DFT results

r²SCAN+rVV10 run on BaB2O4 (barium metaborate) (P21/c, #14) finished: volume per atom = 11.1 Å³/atom; vs experiment: BaB2O4 (R3c): volume = 13.66 Å³/atom (163 K, diffraction)
r2SCAN run on Na2TiTeO6 (R-3, #148) finished: volume per atom = 11.0 Å³/atom
r²SCAN+U+rVV10 run on Li5MnCl7 (P2/m, #10) finished: volume per atom = 18.7 Å³/atom
r²SCAN+rVV10 run on MnCN2 (manganese(II) carbodiimide) (R-3m, #166) finished: volume per atom = 11.2 Å³/atom
r2SCAN run on Ni2SbTe2 (P63/mmc, #194) finished: volume per atom = 21.7 Å³/atom; vs experiment: volume = 20.63 Å³/atom (diffraction)
r²SCAN+rVV10 run on TaNSe (P4/nmm, #129) finished: volume per atom = 16.3 Å³/atom
r2SCAN run on CrMnSb (P42/mmc) finished: volume per atom = 21.7 Å³/atom
r2SCAN run on La2YMn3P3O3 (P4/nmm) finished: volume per atom = 17.5 Å³/atom
r2SCAN run on cubic CaNbF6 finished: volume per atom = 19.0 Å³/atom
r2SCAN run on BaPbGa2S6 (P1, #1) finished: volume per atom = 25.4 Å³/atom
PBE run on SrFe2O6 (P-31m) finished: volume per atom = 12.6 Å³/atom
r²SCAN+rVV10 run on Tl4TbTe5 (P3m1, #156) finished: volume per atom = 35.2 Å³/atom
r2SCAN run on CsCuCdTe2 (I-4m2) finished: volume per atom = 32.5 Å³/atom
r2SCAN run on Fe6C (C2/m, #12) finished: volume per atom = 10.9 Å³/atom
r2SCAN run on K2PbO3 (potassium metaplumbate) (Cmc21, #36) finished: volume per atom = 18.6 Å³/atom; vs experiment: K2PbO3 (P63/mcm): volume = 15.87 Å³/atom (diffraction)
PBE run on Mg2Pt2Sn (P3m1) finished: volume per atom = 19.3 Å³/atom
r²SCAN+rVV10 run on TlAgCdSe2 (P21/c, #14) finished: volume per atom = 26.4 Å³/atom
r2SCAN run on Na2TiTaO5F (Pc, #7) finished: volume per atom = 11.4 Å³/atom
r²SCANh run on Cu2O(SO4) (copper(II) oxysulfate) (Fddd, #70) finished: volume per atom = 11.0 Å³/atom; vs experiment: Cu2O(SO4) (C2/m): volume = 11.94 Å³/atom (diffraction)
r²SCAN+U run on Rb7Ni2F11 (I4/mmm, #139) finished: volume per atom = 18.2 Å³/atom
r2SCAN run on CaAgAuAl2 (P4/nmm) finished: volume per atom = 20.3 Å³/atom
r2SCAN run on Hf8Pd11 (C2/m, #12) finished: volume per atom = 18.1 Å³/atom
r2SCAN run on Ag7O6 (R-3m, #166) finished: volume per atom = 17.9 Å³/atom
r²SCAN+rVV10 run on YBiSe3 (Pnma, #62) finished: volume per atom = 26.3 Å³/atom